DFT results

crystal	space group	system	method	remark	result	expt.
InAu₅Mn	P4/mmm	neutral In vacancy (V_In), 28-atom cell	r²SCAN	doubtful	electron spin polarization in an energy window around EF -10.10 %	-
Cu₄AgDy	F-43m	In replacing Ag (In_Ag), 1 in 4	GGA-PBEsol	-	electron spin polarization in an energy window around EF -61.97 %; net spin magnetic moment per cell 19.54 Bohr magnetons; highest spin magnetic moment among all atomic sites 4.755 Bohr magnetons	-
Rh₂CaBa₃O₉	P-3m1	-	GGA-PBEsol	-	electron spin polarization in an energy window around EF -16.48 %; highest spin magnetic moment among all atomic sites 0.916 Bohr magnetons	-
Pt₂TiSe₃Te₃	P3m1	neutral Pt vacancy (V_Pt) (next to 3 Se and 3 Te), 36-atom cell	r2SCAN+D3(BJ)	-	electron spin polarization in an energy window around EF 21.87 %; net spin magnetic moment per cell 0.941 Bohr magnetons	-
InCo (10-10)	P6/mmm	10.4 Å film	r²SCAN	doubtful	electron spin polarization in an energy window around EF -26.14 %	-
B11 AuTi	P4/nmm	Co replacing Ti (Co_Ti), 1 in 16	LDA	doubtful: the result may owe much to the strain of another method's geometry	electron spin polarization in an energy window around EF 0.69 %; net spin magnetic moment per cell 1.468 Bohr magnetons; highest spin magnetic moment among all atomic sites 1.093 Bohr magnetons	-
Zn₂AuMn (100)	I-4m2	6.0 Å film	HSE	doubtful	electron spin polarization in an energy window around EF 7.39 %	-
Ba4FeCuO4F4	Cmmm	-	GGA-PBEsol	doubtful	electron spin polarization in an energy window around EF -29.48 %	-
SrCo2Ga3	Cmcm	Fe substituting for Co, 1 in 8	r²SCAN	-	electron spin polarization in an energy window around EF -24.14 %; highest spin magnetic moment among all atomic sites 2.622 Bohr magnetons	-
double perovskite OsNiBa₂O₆	-	-	HSE	-	electron spin polarization in an energy window around EF 100 %; highest spin magnetic moment among all atomic sites 1.791 Bohr magnetons	ordered moment = 2.13 μB (for Ni, 5 K, neutron powder diffraction in 45 kOe)
Ni₃PdCo (11-20)	R3m	3.8 Å film	LDA	doubtful	electron spin polarization in an energy window around EF -75.17 %	-
PdSrAs	P6₃/mmc	Co replacing Pd (Co_Pd), 1 in 8	r²SCAN	-	electron spin polarization in an energy window around EF -13.58 %; net spin magnetic moment per cell 2.634 Bohr magnetons; highest spin magnetic moment among all atomic sites 1.964 Bohr magnetons	-
V₂Ti₂C₃ (001)	C2/m	14.8 Å film	HSE12s	-	electron spin polarization in an energy window around EF 38.18 %; highest spin magnetic moment among all atomic sites 1.269 Bohr magnetons	-
Ni₅Pt₄Mn (110)	P4/m	8.4 Å film	GGA-PBEsol	doubtful	electron spin polarization in an energy window around EF -26.79 %	-
Al₅Ni₂Co₂Ir (110)	P4mm	4.1 Å film	r2SCAN+rVV10	-	electron spin polarization in an energy window around EF 0.42 %; highest spin magnetic moment among all atomic sites 1.666 Bohr magnetons	-
VIn₂MgO₆	R3	neutral antisite Mg on the In sublattice (Mg_In) (site 2 of 2), 40-atom cell	r²SCAN	-	electron spin polarization in an energy window around EF 69.47 %; net spin magnetic moment per cell 3 Bohr magnetons; highest spin magnetic moment among all atomic sites 0.796 Bohr magnetons	-
Mn₂TaB₄	Immm	P replacing B (P_B) (3-fold site), 1 in 20	GGA-PBEsol	doubtful: the average over energy may be far from the value at the Fermi level itself, and can even change the other way	electron spin polarization in an energy window around EF -19.51 %	-
MgV2O4	I41/amd	-	r²SCAN	not the ground state	electron spin polarization in an energy window around EF 99.54 %; highest spin magnetic moment among all atomic sites 1.647 Bohr magnetons	ordered moment = 0.7 μB (for V, neutron diffraction)
NbRuSr₂O₆	Fm-3m	Pd replacing Ru (Pd_Ru), 1 in 4	rSCAN	doubtful: a missing or small moment may come from starting with too little spin, or none	electron spin polarization in an energy window around EF -64.11 %; net spin magnetic moment per cell 2.944 Bohr magnetons; highest spin magnetic moment among all atomic sites 0.798 Bohr magnetons	-
Fe₃Ge	Pm-3m	-	SOGGA	doubtful	electron spin polarization in an energy window around EF -47.58 %	-
Fe₄CaSb₁₂ skutterudite	-	Ge replacing Sb (Ge_Sb), 1 in 24	r²SCAN	doubtful: the cells may be in different spin or electronic states, so their differences needn't come from the stated change	electron spin polarization in an energy window around EF -40.93 %; net spin magnetic moment per cell 4.412 Bohr magnetons; highest spin magnetic moment among all atomic sites 1.388 Bohr magnetons	-
Co3Ag	P-6m2	Zn substituting for Ag, 1 in 9	r2SCAN+rVV10	-	electron spin polarization in an energy window around EF -68.12 %	-
Ti₂ScBa₃O₉	P-3m1	neutral N at an interstitial site (Nᵢ), 30-atom cell	LDA	doubtful	electron spin polarization in an energy window around EF -0.31 %	-
Ni₂Co₆Fe (110)	Immm	9.3 Å film	LDA	doubtful	electron spin polarization in an energy window around EF -72.51 %	-
VSiSb (100)	P4/nmm	3.5 Å film	GGA-PBEsol	-	electron spin polarization in an energy window around EF 23.51 %; highest spin magnetic moment among all atomic sites 1.459 Bohr magnetons	-
MnFe2CoNi2	P4/mmm	(110) surface, 6.9 Å film	GGA-PBEsol	-	electron spin polarization in an energy window around EF -43.25 %	-
LiSr4Fe3O12	Im-3m	neutral Sr vacancy, 40-atom cell	GGA-PBEsol	doubtful	electron spin polarization in an energy window around EF 13.69 %	-
CrSi4P4	P1	Se substituting for P (site 1 of 4), 1 in 16	r²SCAN	doubtful: the average over energy may be far from the value at the Fermi level itself, and can even change the other way	electron spin polarization in an energy window around EF -91.25 %	-
MgNi2O4	C2/m	Zn substituting for Ni (site 1 of 3), 1 in 8	r2SCAN+rVV10	-	electron spin polarization in an energy window around EF 93.93 %; net spin magnetic moment per cell 6 Bohr magnetons; highest spin magnetic moment among all atomic sites 0.890 Bohr magnetons	-
MnMoTa₂ (110)	P4/mmm	6.6 Å film	HSE	doubtful	electron spin polarization in an energy window around EF -16.09 %	-
AlMnAg₂S₄	I-4	-	MS-PBEl	-	electron spin polarization in an energy window around EF 90.21 %; highest spin magnetic moment among all atomic sites 4.068 Bohr magnetons	-
Suzuki-type FeLi₆Cl₈	-	Br replacing Cl (Br_Cl) (6-fold site), 12.5% Br	GGA-PBEsol	-	electron spin polarization in an energy window around EF -100 %; net spin magnetic moment per cell 4 Bohr magnetons; highest spin magnetic moment among all atomic sites 3.479 Bohr magnetons	-